Simulation summary

formula, symmetry, system, functional, mean atomic volume [Å^3/atom], measured
cubic zirconium phosphide Zr3P4, No. 220, -, PET-OMat-S (machine-learned potential), 17.5, -
Pb2AsI, R3m, -, r2SCAN, 33.9, -
C15 ZrNi2, -, -, HSE06, 13.8, volume 13.78 Å³/atom (diffraction)
Mo2NiAl3, R-3m, -, PBEsol, 13.6, -
rhombohedral potassium cobalt sulfide KCoS2, No. 160, -, HSE06, 18.3, -
Ti3Sb, Pm-3n, -, PET-MAD-S 1.6 (machine-learned potential), 17.6, volume 17.76 Å³/atom (diffraction)
orthorhombic Ag2CdSnS2Se2, No. 42, -, HSE06, 26.5, -
D022 NbPd3, I4/mmm, -0.5% biaxial strain in the (110) plane, r2SCAN, 15.2, unstrained NbPd3 (I4/mmm): volume 15.01 Å³/atom (diffraction)
GaAl3N3P, Amm2, at 5 GPa, r2SCAN, 12.4, -
hexagonal strontium silver silicide SrAgSi, No. 194, -, HSE06, 25.5, -
La2Zn4AlGa3, C222, -, PET-OMat-S (machine-learned potential), 20.1, -
orthorhombic actinium lutetium telluride AcLuTe3, No. 63, -, PET-MAD-S 1.6 (machine-learned potential), 34.7, -
orthorhombic intermetallic V4WRu, No. 65, "biaxial ε∥ = -2%, (001) plane", HSE06, 13.1, -
rhombohedral intermetallic PdCo2Sn4, No. 166, -, PBEsol, 18.5, -
tetragonal InAl3P2Sb2, No. 115, -, LDA, 25.5, -
tetragonal LaCr2Si2C, No. 123, uniaxially strained by -0.5% along [001], r2SCAN, 14.4, -
tetragonal Y2VPO8, No. 119, -, PET-OMAD-S (machine-learned potential), 12.5, -
CSe, Pnma, at 0.5 GPa, vdW-DF2, 29.0, -
AgCuZnPbSe4, I-4, -, PET-OMat-S (machine-learned potential), 26.3, -
BaBi2B2O7, R32, -, PBEsol, 14.3, -
orthorhombic intermetallic Pd3Ag, No. 25, -, HSE06, 15.6, -
tetragonal Mg2TeSe, No. 115, -, LDA, 28.6, -
trigonal tantalum chromium carbide TaCrC, No. 156, "biaxial ε∥ = -0.75%, (11-20) plane", r2SCAN, 11.7, -
cubic zinc silicide Zn2Si, No. 225, "biaxial ε∥ = -1%, (001) plane", OFR2, 16.3, -
tetragonal intermetallic NbRh2Hg, No. 139, -, r2SCAN+SOC, 15.9, -
TiZn2Sb, P4/mmm, -, PBEsol, 16.7, -
In3AlP2Sb2, Pm, -, r2SCAN, 28.5, -
SbAlB2P4, Pm, -, PET-OMat-S (machine-learned potential), 16.9, -
ScCd3AlO6, R3m, at 16 GPa, MACE-MPA-0 (machine-learned potential), 12.4, -
In3GaP3As, Cm, -2.4% biaxial strain in the (001) plane, PBEsol, 24.0, -
monoclinic intermetallic TiAl5, No. 8, -, GAM, 15.5, -
orthorhombic TiMoCN, No. 25, -, MACE-MPA-0 (machine-learned potential), 10.1, -